{"compound": "BNi", "space_group": "I41/amd", "method": "TM", "formation energy from the elements [eV atom⁻¹]": -0.30, "expt.": "BNi (Cmcm): formation enthalpy = -46 kJ/mol, or -0.2384 eV/atom (quoted from thermochemical reference data)"}
{"compound": "MgZrTa", "space_group": "Cmme", "method": "WC", "density of electronic states g(E) within roughly 0.2 eV on either side of the Fermi level [states/eV per atom]": 0.996}
{"compound": "Pt3In4", "space_group": "R-3m", "method": "HSE06", "calculated energy band gap [eV]": 0.00}
{"compound": "Ca2O4Sn", "space_group": "Pbam", "system": "(001) in-plane biaxial strain of +1.5%", "method": "HISS", "calculated energy band gap [eV]": 5.48, "expt.": "unstrained Ca2O4Sn (Pbam): band gap = 5.05 eV"}
{"compound": "SnGeSi2O8", "space_group": "Immm", "method": "HSE06", "formation energy from the elements [eV atom⁻¹]": -2.16}
{"compound": "Ir5Ni", "space_group": "P4/mmm", "method": "HSE06", "remark": "without LO-TO splitting", "ω_max(Γ) [cm-1]": 270}
{"compound": "BaIn3Zn", "space_group": "I4mm", "method": "WC", "calculated energy band gap [eV]": 0.00}
{"compound": "RbCdInF6", "space_group": "P312", "method": "HSE06", "calculated minimum direct band gap [eV]": 6.538}